First-principles data

## Ca3N2 (space group R-3c)
MACE-MPA-0+D3(BJ) (machine-learned potential) results
mean atomic volume: 17.6 Å3/atom

## ZrRh2Zn (space group Fm-3m)
HSEsol+SOC results
mean atomic volume: 14.9 Å3/atom

## AlIn2As2Sb (space group I-4m2), under 6 GPa
DFT (r2SCAN) results
mean atomic volume: 26.1 Å3/atom

## Mg4CsP3 (space group P4/mmm)
MACE-MPA-0 (machine-learned potential) results
mean atomic volume: 25.1 Å3/atom

## ZnRuZrHf (space group I4/mmm)
HISS results
mean atomic volume: 17.5 Å3/atom

## Zn4S2SeTe (space group I-42m)
SevenNet-l3i5 (machine-learned potential) results
mean atomic volume: 23.3 Å3/atom

## Pt2Mo-type Ni2V (space group Immm), +1% [001] uniaxial strain
hybrid DFT (HSE06) results
mean atomic volume: 11.0 Å3/atom
experiment: unstrained Ni2V (Immm): volume 11.57 Å³/atom (diffraction)

## AlAg5 (space group P4/mmm)
hybrid DFT (HSE06) results
mean atomic volume: 17.3 Å3/atom

## In2NiAgAu2 (space group C2)
DFT (PBEsol) results
mean atomic volume: 17.8 Å3/atom

## Zr3S5Te (space group P3m1)
r2SCAN+D3(BJ) results
mean atomic volume: 24.0 Å3/atom

## MgCdSSe (space group Cm)
DFT (r2SCAN) results
mean atomic volume: 25.7 Å3/atom

## InAl3PAsSb2 (space group Amm2)
PBEsol+D3(BJ)-ATM results
mean atomic volume: 25.7 Å3/atom

## PtTe (space group Cmcm)
DFT (r2SCAN) results
mean atomic volume: 21.9 Å3/atom
experiment: PtTe (P63/mmc): volume 19.93 Å³/atom (diffraction)

## Hf2BiNaO6 (space group Imm2), +1% [001] uniaxial strain
DFT (PBEsol) results
mean atomic volume: 13.1 Å3/atom

## Mo3Se4Te2 (space group P-3m1)
rVV10 results
mean atomic volume: 23.0 Å3/atom

## IrNbTaV (space group F-43m)
PET-OMAD-S (machine-learned potential) results
mean atomic volume: 15.3 Å3/atom